Calculated properties

compound	space group	case	functional	result	measured
Li3PS4	Pmn21	temperature: 300	Boltzmann equation in r2SCAN	average lattice thermal conductivity at 300 K (r2SCAN) 4.62 W m-1 K-1; lowest directional κL at 300 K (r2SCAN, phonon BTE) 3.79 W m-1 K-1; lattice thermal conductivity anisotropy ratio κ_max/κ_min at 300 K (BTE, r2SCAN) 1.46; r2SCAN Boltzmann-equation mean phonon linewidth relative to frequency at 300 K 2.0 %; coherence fraction κC/(κP + κC) at 300 K from r2SCAN BTE calculations 4 %	-
stannite-type CuZn₂GaS₄	-	temperature: 300	Boltzmann equation in r2SCAN	average lattice thermal conductivity at 300 K (r2SCAN) 15.9 W m-1 K-1	-
xenotime-type lutetium phosphate	-	temperature: 300	Boltzmann equation in r2SCAN	average lattice thermal conductivity at 300 K (r2SCAN) 15.6 W m-1 K-1; lowest directional κL at 300 K (r2SCAN, phonon BTE) 14.17 W m-1 K-1; lattice thermal conductivity anisotropy ratio κ_max/κ_min at 300 K (BTE, r2SCAN) 1.30; r2SCAN Boltzmann-equation mean phonon linewidth relative to frequency at 300 K 1.1 %; coherence fraction κC/(κP + κC) at 300 K from r2SCAN BTE calculations 2 %	thermal conductivity 11.97 W/(m K) (polycrystal, 98% dense, 293 K, from thermal diffusivity and specific heat)
RaBrF	P4/nmm	temperature: 300	Boltzmann equation in r2SCAN	average lattice thermal conductivity at 300 K (r2SCAN) 2.12 W m-1 K-1	-
Rb₂SrBeI₆	Cmc2₁	temperature: 300	Boltzmann equation in r2SCAN	average lattice thermal conductivity at 300 K (r2SCAN) 0.23 W m-1 K-1; lowest directional κL at 300 K (r2SCAN, phonon BTE) 0.20 W m-1 K-1; lattice thermal conductivity anisotropy ratio κ_max/κ_min at 300 K (BTE, r2SCAN) 1.29; r2SCAN Boltzmann-equation mean phonon linewidth relative to frequency at 300 K 7.2 %; coherence fraction κC/(κP + κC) at 300 K from r2SCAN BTE calculations 42 %	-
potassium magnesium carbonate (K₂Mg(CO₃)₂)	R3̄m	temperature: 300	Boltzmann equation in r2SCAN	average lattice thermal conductivity at 300 K (r2SCAN) 2.62 W m-1 K-1; lowest directional κL at 300 K (r2SCAN, phonon BTE) 1.68 W m-1 K-1; lattice thermal conductivity anisotropy ratio κ_max/κ_min at 300 K (BTE, r2SCAN) 1.83; r2SCAN Boltzmann-equation mean phonon linewidth relative to frequency at 300 K 3.8 %; coherence fraction κC/(κP + κC) at 300 K from r2SCAN BTE calculations 15 %	-
Y2BeN2S	R-3m	temperature: 300	Boltzmann equation in r2SCAN	average lattice thermal conductivity at 300 K (r2SCAN) 24.4 W m-1 K-1; lowest directional κL at 300 K (r2SCAN, phonon BTE) 22.03 W m-1 K-1; lattice thermal conductivity anisotropy ratio κ_max/κ_min at 300 K (BTE, r2SCAN) 1.16; r2SCAN Boltzmann-equation mean phonon linewidth relative to frequency at 300 K 0.8 %; coherence fraction κC/(κP + κC) at 300 K from r2SCAN BTE calculations 1 %	-
wurtz-stannite Cu₂MgSiSe₄	-	temperature: 300	Boltzmann equation in r2SCAN	average lattice thermal conductivity at 300 K (r2SCAN) 3.5 W m-1 K-1; lowest directional κL at 300 K (r2SCAN, phonon BTE) 3.09 W m-1 K-1; lattice thermal conductivity anisotropy ratio κ_max/κ_min at 300 K (BTE, r2SCAN) 1.21; r2SCAN Boltzmann-equation mean phonon linewidth relative to frequency at 300 K 2.3 %; coherence fraction κC/(κP + κC) at 300 K from r2SCAN BTE calculations 4 %	-
MoPN	P3m1	temperature: 300	Boltzmann equation in r2SCAN	average lattice thermal conductivity at 300 K (r2SCAN) 91.4 W m-1 K-1; lowest directional κL at 300 K (r2SCAN, phonon BTE) 79.89 W m-1 K-1; lattice thermal conductivity anisotropy ratio κ_max/κ_min at 300 K (BTE, r2SCAN) 1.43; r2SCAN Boltzmann-equation mean phonon linewidth relative to frequency at 300 K 0.2 %; coherence fraction κC/(κP + κC) at 300 K from r2SCAN BTE calculations 0.0 %	-
Ra₂IBrF₂	P4/nmm	-	Boltzmann equation in r2SCAN	average lattice thermal conductivity at 300 K (r2SCAN) 1.28 W m-1 K-1	-
LiYZnN₂	P3m1	temperature: 300	Boltzmann equation in r2SCAN	average lattice thermal conductivity at 300 K (r2SCAN) 9.9 W m-1 K-1; lowest directional κL at 300 K (r2SCAN, phonon BTE) 9.79 W m-1 K-1; lattice thermal conductivity anisotropy ratio κ_max/κ_min at 300 K (BTE, r2SCAN) 1.02; r2SCAN Boltzmann-equation mean phonon linewidth relative to frequency at 300 K 2.2 %; coherence fraction κC/(κP + κC) at 300 K from r2SCAN BTE calculations 2 %	-
NiSi3P4	P-43m	temperature: 300	Boltzmann equation in r2SCAN	average lattice thermal conductivity at 300 K (r2SCAN) 49.1 W m-1 K-1	NiSi3P4 (I-42m): thermal conductivity 10 W/(m K) (polycrystal, 300 K, PPMS thermal transport option)